In experiments on PbBr2 (Pnma), the density is 6.67 g/cm³. When PbBr$_2$ in R$\bar{3}$m is calculated with r2SCAN+rVV10, the crystal density is 5.762 g/cm3, the average distance from each atom to its closest neighbor is 3.044 angstrom, the lattice constant a is 4.419 angstrom, the c-axis lattice parameter is 37.53 angstrom and the average Pb-site bond length (6 nearest neighbors) is 3.045 angstrom.
We ran rSCAN on Mo3As in Pm-3n (on the lattice of Cr3As) and found that its density of states within about 0.2 eV of the Fermi energy is 0.430 states/eV per atom.
When Al$_4$SiO$_4$ in Cmc2$_1$ is calculated with HSE06, the E$_f$ is -2.2 eV/atom.
When SnMo$_3$Nb$_3$Ge in R3 is calculated with r2SCAN, the volume per atom is 17 A^3/atom.
When AlGaIr$_4$Mn$_2$ in P4/mmm is calculated with MACE-MPA-0 (machine-learned potential), the shear modulus (VRH average) is 77.31 GPa, the Young's modulus (Voigt–Reuss–Hill average) is 209.7 GPa, the elastic stiffness coefficient c$_{11}$ is 390.5 GPa, the elastic stiffness coefficient c$_{12}$ is 115.4 GPa, the elastic stiffness coefficient c$_{13}$ is 222.3 GPa and the elastic stiffness coefficient c$_{33}$ is 282.4 GPa.
We ran MACE-MPA-0 (machine-learned potential) on Ta$_2$YLaO$_8$ in C2 and found that its lowest zone-centre optic mode frequency (negative when imaginary) is 96.56 cm⁻¹.
When Fe6CdSi in R-3m is calculated with PET-OMat-S (machine-learned potential), the volume per atom is 12 A^3/atom.
We ran MACE-MPA-0 (machine-learned potential) on MnZrO$_4$ in P2$_1$/c and found that its bulk modulus B$_0$ is 154 GPa.
We ran TM on PdCo$_7$ in P$\bar{6}$m2 (under biaxial strain of -0.5% in the (10$\bar{1}$0) plane) and found that its density of states within about 0.2 eV of the Fermi energy is 0.818 states/eV per atom, its spin polarization near the Fermi level is -63.65 % and its largest single-site spin moment (m$_{max}$) is 1.716 μ_B.
Measurements on unstrained ZrBaN2 (P4/nmm) find a band gap of 1.97 eV (polycrystal, optical absorption edge). We ran DSH on ZrBaN$_2$ in P4/nmm (+3% strain along the [001] axis, no transverse cell relaxation) and found that its calculated E$_g$ is 2.5 eV.
We ran r2SCAN on AuAgBa$_4$O$_6$ in Cmcm (5 GPa) and found that its effective mass of electrons is 1.27 m0.
We ran HSE06 on Sc6Ru3Pd2 in Immm and found that its density of states within about 0.4 eV of the Fermi energy is 0.406 states/eV per atom.
When Sn$_2$ZnMgP$_4$O$_{16}$ in C2/m is calculated with PBEsol, the effective mass of electrons is 0.48 m0.
When La6MoO12 in R-3 is calculated with HSE06, the E$_f$ is -3.3 eV/atom.
When InHfSc in P4/nmm is calculated with PBEsol, the volume per atom is 23 A^3/atom.
When AuIr$_3$Y$_4$ in P4/mmm (6 GPa) is calculated with PET-OMat-S (machine-learned potential), the volume per atom is 20 A^3/atom.
Experimentally, unstrained Bi2MgO6 (P42/mnm) has an optical gap of 1.8 eV (diffuse reflectance). When trirutile Bi$_2$MgO$_6$ (under biaxial strain of -1% in the (001) plane) is calculated with HSE06, the calculated E$_g$ is 1.1 eV.
When Cu$_3$NiO$_6$ in Cmmm is calculated with PBEsol, the net magnetization is 0.1 μB per atom.
We ran PET-OMat-S (machine-learned potential) on PbZnRh$_4$Sc$_2$ in R$\bar{3}$m (remark: without LO-TO splitting) and found that its highest-frequency Γ mode without LO–TO splitting is 235 cm⁻¹.
We ran PBEsol on NbHf$_3$C$_2$Si$_2$ in P$\bar{3}$m1 (P$\bar{3}$m1 ordered phase, 0% dissimilar pairs) and found that its volume per atom is 15 A^3/atom.
When Bi2InO4F in C2/m (+1.6% biaxial strain in the (001) plane) is calculated with HSE06, the calculated E$_g$ is 3.4 eV.
When C$_9$H$_{11}$NO$_3$ in P1 is calculated with rVV10 (remark: doubtful), the directionally averaged hole effective mass (harmonic mean) is 6.384 m0.
When NbMnSe5 in P21/m is calculated with PBEsol (remark: not the ground state; doubtful: it includes the strain energy of another functional's geometry), the E$_f$ is -0.6 eV/atom.
We ran PBEsol on CuBSSe in Cc (at 8 GPa) and found that its directionally averaged hole effective mass (harmonic mean) is 0.332 m0.
When SiGe in I$\bar{4}$ (cell parameters taken from SiSn) is calculated with GFN1-xTB (tight binding), the bulk modulus B$_0$ is 46 GPa.
We ran rVV10 on C$_7$H$_7$NO$_2$S$_4$ in P2$_1$/c (1 GPa) (remark: doubtful) and found that its effective mass of electrons is 3.33 m0.
We ran HSE06+D3 on C2F4 in P21/c (at 4 GPa) and found that its longest C bond length in the first coordination shell is 1.315 angstrom and its relative volume change is -18.38 %.
We ran r2SCAN on In$_2$Ni$_5$ in Cccm (under biaxial strain of +1.5% in the (001) plane) and found that its volume per atom is 13 A^3/atom.
When Pt$_7$Co$_2$ in P$\bar{3}$1m is calculated with AM05, the density of states within about 0.2 eV of the Fermi energy is 1.191 states/eV per atom, the spin polarization near the Fermi level is -36.88 % and the largest single-site spin moment (m$_{max}$) is 2.012 μ_B.
We ran HSE06+D3(BJ) on Sn$_3$ZrS$_8$ in Cm and found that its calculated E$_g$ is 1.1 eV.
When V2PdAg in P4/mmm is calculated with HSEsol (remark: without LO-TO splitting), the highest-frequency Γ mode without LO–TO splitting is 251 cm⁻¹.
In the lab, ZnLi2GeS4 (β, monoclinic, Pc) shows a band gap of 3.49 eV. We ran SCAN on ZnLi$_2$GeS$_4$ in Pmn2$_1$ and found that its calculated lowest direct band-gap energy E$_{dir}$ is 2.694 eV.